Pb4Cd2S3Se3 (C2/m), +2.25% strain applied along the [010] axis by M06-HF → calculated smallest valence-to-conduction band gap at the same k-point 5.775 eV
antimony(III,V) oxide (C2/c), in the BiO2 lattice by DFT-HSE06 → calculated smallest valence-to-conduction band gap at the same k-point 2.844 eV [measured: unstrained SbO2 (Pna21): band gap = 3.26 eV (powder, UV-vis absorption at room temperature)]
La2GeMoO8 (I-4), biaxial ε∥ = +1.6%, (001) plane by DFT-r2SCAN → relative change in the (001) interplanar spacing -1.514 %
SiGe2 (Imm2) by DFT-HSE06 → calculated band gap 1.05 eV